Simulation summary

## SrB$_6$ (strontium hexaboride) (space group No. 221)
GGA-PBEsol results
longitudinal sound velocity v$_l$ (polycrystalline): 9.310 km s⁻¹
shear sound speed (polycrystalline): 5.676 km s⁻¹
Debye temperature from elastic wave velocities: 855.7 K
measured: Debye temperature = 889 K

## face-centered cubic gold
EAM (force field) results
longitudinal sound velocity v$_l$ (polycrystalline): 3.253 km s⁻¹
shear sound speed (polycrystalline): 1.196 km s⁻¹
Debye temperature from elastic wave velocities: 157.2 K
measured: longitudinal speed of sound = 3281 m/s (fcc, 293 K), transverse speed of sound = 1.2 km/s (polycrystal, 295 K), Debye temperature = 170 K (fcc, 298 K)

## zinc-blende ZnS (space group F-43m), at 7.5 GPa
PET-OMAD-S (machine-learned potential) results
longitudinal sound velocity v$_l$ (polycrystalline): 5.752 km s⁻¹
shear sound speed (polycrystalline): 2.623 km s⁻¹
Debye temperature from elastic wave velocities: 337.7 K
measured: ZnS (F-43m) at ambient pressure: longitudinal speed of sound = 5.4 km/s (from the elastic moduli and density); ZnS (cubic, F-43m) at ambient pressure: Debye temperature = 315 K (300 K); ZnS (sphalerite, F-43m) at ambient pressure: transverse speed of sound = 2.56 km/s (mean value for mineral)

## B2 CaHg
PET-OMAD-S (machine-learned potential) results
longitudinal sound velocity v$_l$ (polycrystalline): 2.968 km s⁻¹
shear sound speed (polycrystalline): 1.687 km s⁻¹
Debye temperature from elastic wave velocities: 189.1 K